| formula | symmetry | theory | result | expt. |
|---|---|---|---|---|
| K3Na(SeO3)2 | P-3m1, no. 164 | r2SCAN | shear modulus 16.2 GPa; Young's modulus 41.8 GPa; Poisson ratio 0.29; density 3.12 g/cm³; hydrostatic bulk modulus 32.7 GPa; universal anisotropy index 0.68 | - |
| HfCo3Si2 | P6/mmm, no. 191 | r2SCAN | computed band gap with spin-orbit coupling 0.00 eV | - |
| Hf3TiRu4 | Pmmm | r2SCAN | mean Bader charge (Hf) 1.57 e; mean Bader charge (Ti) 1.46 e; mean Bader charge (Ru) -1.54 e | - |
| C16H4AgCl4N8 | I41/a, no. 88 | r2SCAN+rVV10 | mean Bader charge (Ag) 0.84 e; mean Bader charge (C) 0.62 e; mean Bader charge (N) -1.34 e; mean Bader charge (H) 0.14 e; mean Bader charge (Cl) -0.15 e | - |
| Sc5In4Al | P4/mmm, no. 123 | r2SCAN | elastic constant (C11) 107 GPa; elastic constant (C12) 55.4 GPa; elastic constant (C13) 56.3 GPa; elastic constant (C33) 117 GPa; elastic constant (C44) 65.2 GPa; elastic constant (C66) 54.1 GPa | - |
| CoCuSb | P4/nmm, no. 129 | r2SCAN | mean Bader basin volume (Co) 11.7 Å³; mean Bader basin volume (Cu) 13.1 Å³; mean Bader basin volume (Sb) 22.0 Å³ | - |
| TlCuMnS3 | P21/m, no. 11 | r2SCAN | field gradient Vzz (Mn) -0.95 ×10²¹ V/m²; field gradient's asymmetry (Mn) 0.55; quadrupole coupling size (Mn) 7.60 MHz; highest NQR line (Mn) 2.17 MHz | - |
| KNa2GdI6 | C2, no. 5 | r2SCAN+rVV10 shifted to the HSE06 gap | onset of direct absorption at 1 per μm 4.39 eV; computed onset above band gap 0.26 eV; onset of direct absorption at 10 per μm 5.33 eV; direct absorption at 589 nm 0.00 per μm; efficiency of an ideal solar cell 0.5 μm thick by direct absorption 0.0 % | - |
| Fe (elemental iron) | R-3m, no. 166 | r2SCAN | plasma frequency 6.48 eV; rms Fermi velocity 4.72 ×10⁵ m/s; resistivity times mean free path 7.98 ×10⁻¹⁶ Ω m²; lowest plasma frequency 6.06 eV; highest plasma frequency 6.67 eV; resistivity times mean free path along best axis 7.45 ×10⁻¹⁶ Ω m² | Fe (Im-3m): plasma energy = 4.09 eV (Drude fit by eye to infrared optical constants) |
| SrSnF6 | P312, no. 149 | r2SCAN | volume 17.1 Å³/atom | - |
| FeSnF4 | P-1, no. 2 | r2SCAN+U | energy of formation -2.46 eV/atom | - |
| Y2Rh5Sb3 | Cmc21, no. 36 | r2SCAN | mean Bader charge (Y) 1.71 e; mean Bader charge (Rh) -0.69 e; mean Bader charge (Sb) 0.02 e | - |